| Formula | Space group | System | Functional | Remark | Maximum zone-center phonon frequency (no LO-TO splitting) [cm⁻¹] | measured |
|---|---|---|---|---|---|---|
| ZnCdSSe | Cm | -1% biaxial strain in the (001) plane | DFT (PBEsol) | without LO-TO splitting | 302 | - |
| Ca4OS3 | Pmn21, no. 31 | - | PET-MAD-S 1.6 (machine-learned potential) | without LO-TO splitting | 375 | - |
| Tl2MgTe4 | R-3m, no. 166 | - | BEEF-vdW | doubtful: the pseudopotential, basis or grid may have caused an error; without LO-TO splitting | 216 | - |
| InTi2C MAX phase | - | - | DFT (r2SCAN) | without LO-TO splitting | 632 | - |
| AlGa3N3As | Pm, no. 6 | biaxially strained by -1.2% in the (001) plane | DFT (r2SCAN) | without LO-TO splitting | 650 | - |
| MoB | I41/amd | -0.8% biaxial strain in the (100) plane | hybrid DFT (HSE06) | without LO-TO splitting | 704 | - |
| AgPdZn3 | C2/c, no. 15 | fixed Ni3PdAg cell | PET-OMat-S (machine-learned potential) | without LO-TO splitting | 276 | - |
| ordered Zr2.5Ti0.5Sn | I4/mmm, no. 139 | +4.5% [001]/[110] shear strain | DFT (r2SCAN) | without LO-TO splitting | 208 | - |
| Cu2GeO3 | Cc | - | DFT (PBEsol) | without LO-TO splitting | 730 | - |
| LiNaTe | F-43m, no. 216 | - | DFT (PBEsol) | without LO-TO splitting | 222 | - |
| ZnSiS3 | R-3, no. 148 | - | rVV10 | without LO-TO splitting | 450 | - |
| SnPb3Se4 | R-3m, no. 166 | - | DFT (r2SCAN) | without LO-TO splitting | 156 | - |
| RuYCsH6 | F-43m, no. 216 | - | DFT (r2SCAN) | without LO-TO splitting | 1747 | - |
| ZrGeO4 (zirconium orthogermanate) | Cmmm, no. 65 | biaxially strained by +1.5% in the (001) plane | GAM | without LO-TO splitting | 715 | unstrained ZrGeO4 (I41/a): highest zone-centre phonon 802 cm⁻¹ (powder, Raman spectroscopy) |
| ordered In0.75Ga0.25P0.5As0.5 | Amm2, no. 38 | +2.25% [100]/[010] shear strain | DFT (r2SCAN) | doubtful: the differences between the cells may be largely numerical noise or rounding; without LO-TO splitting | 329 | - |
| RuSrBa2O6 | I4/m, no. 87 | - | DFT (PBEsol) | not the ground state; without LO-TO splitting | 730 | - |
| RuLiF6 | P312, no. 149 | biaxially strained by +2.4% in the (0001) plane | DFT (PBEsol) | without LO-TO splitting | 637 | - |
| ScZnSe2 | R-3m, no. 166 | - | HISS | without LO-TO splitting | 292 | - |
| CuPd2Nb | P4/mmm, no. 123 | - | HISS | doubtful: it relaxed to a cell whose proportions differ from the given one's by over 8%; without LO-TO splitting | 204 | - |
| Y2La3Mg | P4/mmm, no. 123 | - | SevenNet-0 (machine-learned potential) | without LO-TO splitting | 167 | - |
| Sn5GeSi3C | Cm, no. 8 | -4.5% biaxial (001) strain at constant perpendicular cell length | PET-OMat-S (machine-learned potential) | without LO-TO splitting | 564 | - |
| Cu4RhFe | Amm2, no. 38 | - | DFT (r2SCAN) | without LO-TO splitting | 258 | - |
| Cu2Pt3 | R-3m, no. 166 | under 16 GPa | PET-OMat-S (machine-learned potential) | without LO-TO splitting | 278 | - |
| Zr2CuAl | I4/mmm | - | AM05 | without LO-TO splitting | 347 | - |
| Ti3CoIr2Al6 | Cmmm | - | hybrid DFT (HSE06) | without LO-TO splitting | 384 | - |
| ordered CdMnSe0.5Te1.5 | P3m1, no. 156 | - | DFT (r2SCAN) | not the ground state; without LO-TO splitting | 200 | - |
| Co3Fe2Ge | P-3m1, no. 164 | - | DFT (r2SCAN) | without LO-TO splitting | 269 | - |
| Sb3Te2 | R-3m, no. 166 | - | DFT (LDA) | without LO-TO splitting | 153 | - |
| FeB-type hafnium monosilicide | - | +1.12% [010]/[100] shear strain | DFT (PBEsol) | without LO-TO splitting | 412 | - |
| CaMg2P2O8 | P-3 | - | DFT (PBEsol) | without LO-TO splitting | 1173 | - |
| ordered Ga0.25Sc0.25In0.5N | Cm, no. 8 | +2% biaxial (100) strain at constant perpendicular cell length | hybrid DFT (HSE06) | without LO-TO splitting | 604 | - |
| SnSi4C5 | I-4m2 | - | PET-OMAD-S (machine-learned potential) | without LO-TO splitting | 856 | - |